Calculated properties

crystal	space group	method	remark	result	expt.
Na7EuGa6AlGe5O24(BH4)2	P1, triclinic	HSE06 hybrid DFT	-	calculated minimum direct band gap 2.05 eV	-
Zn2GeSiP4	I-4, tetragonal	HSE06 hybrid DFT	-	calculated minimum direct band gap 2.05 eV	-
Cs2NaY4CuTa8O28	C2, monoclinic	HSE06 hybrid DFT	-	calculated minimum direct band gap 3.20 eV; calculated E_gap with SO coupling 3.04 eV; theoretical density 6.74 g/cm3; energy relative to competing phases 63 meV atom⁻¹	-
CdInAsTe	Pmn21, orthorhombic	HSE06 hybrid DFT	-	calculated minimum direct band gap 0.82 eV; calculated E_gap with SO coupling 0.61 eV	-
Cs8TaNbAs2S6	P1, triclinic	HSE06+D3	-	calculated minimum direct band gap 2.65 eV; calculated E_gap with SO coupling 2.52 eV; energy relative to competing phases 61 meV atom⁻¹	-
Zn3(BO3)2	P-1	HSE06 hybrid DFT	-	calculated minimum direct band gap 4.84 eV; theoretical density 4.08 g/cm3; energy relative to competing phases 15 meV atom⁻¹	-
Al16P8I13Br11	P1	HSE06 hybrid DFT	-	calculated minimum direct band gap 3.33 eV	-
Li4Ca4Sb3As	Pmn21	HSE06 hybrid DFT	-	calculated minimum direct band gap 1.33 eV; calculated E_gap with SO coupling 1.19 eV	-
CuF2	Fmm2	HSE06+D3	-	calculated minimum direct band gap 5.17 eV; theoretical density 4.63 g/cm3	CuF2 (P21/c): density 4.85 g/cm³
FeAlVO4	Imma, orthorhombic	HSE06 hybrid DFT	-	calculated minimum direct band gap 1.14 eV	-
Cs2Sn2O3	R-3m, rhombohedral	HSE06 hybrid DFT	-	calculated minimum direct band gap 1.71 eV; calculated E_gap with SO coupling 1.63 eV; theoretical density 4.92 g/cm3; energy relative to competing phases 27 meV atom⁻¹	Cs2Sn2O3 (orthorhombic, Pnma): density 4.84 g/cm³
Ba8La6H32Se	R-3, rhombohedral	HSE06 hybrid DFT	-	calculated minimum direct band gap 3.40 eV; calculated E_gap with SO coupling 3.40 eV	-
KInSe2	C2/c, monoclinic	HSE06+D3	-	calculated minimum direct band gap 2.54 eV; calculated E_gap with SO coupling 2.43 eV; theoretical density 4.37 g/cm3; energy relative to competing phases 31 meV atom⁻¹	KInSe2 (C2/c): band gap 2.71 eV (film, UV/visible spectroscopy)
Ga3AlO6	Ia-3	HSE06 hybrid DFT	-	calculated minimum direct band gap 5.12 eV	Al0.5Ga1.5O3 (alloy, monoclinic beta, C2/m): band gap 5.15 eV (film, XPS energy loss onset)
CaPb2O2Br2	Pnma, orthorhombic	HSE06 hybrid DFT	-	calculated minimum direct band gap 3.68 eV	-
ordered Hf0.5Zr0.5O2	P21, monoclinic	HSE06 hybrid DFT	-	calculated minimum direct band gap 5.85 eV	-
Y3CuSnS7	P63, hexagonal	HSE06 hybrid DFT	-	calculated minimum direct band gap 2.55 eV; calculated E_gap with SO coupling 2.55 eV	-
RbBaCaH3S	P4/nmm, tetragonal	HSE06 hybrid DFT	-	calculated minimum direct band gap 3.77 eV; calculated E_gap with SO coupling 3.71 eV	-
Bi2O3	Pccn	HSE06 hybrid DFT	-	calculated minimum direct band gap 3.19 eV; calculated E_gap with SO coupling 3.11 eV; theoretical density 8.06 g/cm3; energy relative to competing phases -47 meV atom⁻¹	Bi2O3 (P21/c): band gap 2.9 eV; Bi2O3 (α (bismite), P21/c): density 9.371 g/cm³ (298 K, X-ray density); Bi2O3 (β, tetragonal, P-421c): band gap 2.58 eV
Zn4InAl5S12	P1, triclinic	HSE06 hybrid DFT	-	calculated minimum direct band gap 4.16 eV; calculated E_gap with SO coupling 4.01 eV; theoretical density 3.11 g/cm3; energy relative to competing phases 26 meV atom⁻¹	-
CrSb2O6	C2/c, monoclinic	r2SCAN+U	-	calculated minimum direct band gap 2.51 eV	-
Tb2Ge2O7	Fd-3m, cubic	HSE06 hybrid DFT	4f levels left out	calculated minimum direct band gap 5.19 eV; calculated E_gap with SO coupling 5.05 eV	-
Cu2ZnSiTe4	I-4, tetragonal	HSE06 hybrid DFT	-	calculated minimum direct band gap 1.47 eV; calculated E_gap with SO coupling 1.04 eV	Cu2ZnSiTe4 (stannite, I-42m): band gap 1.47 eV (300 K, direct)
CdGaBr3	Pnma, orthorhombic	HSE06 hybrid DFT	-	calculated minimum direct band gap 3.35 eV; calculated E_gap with SO coupling 3.26 eV	-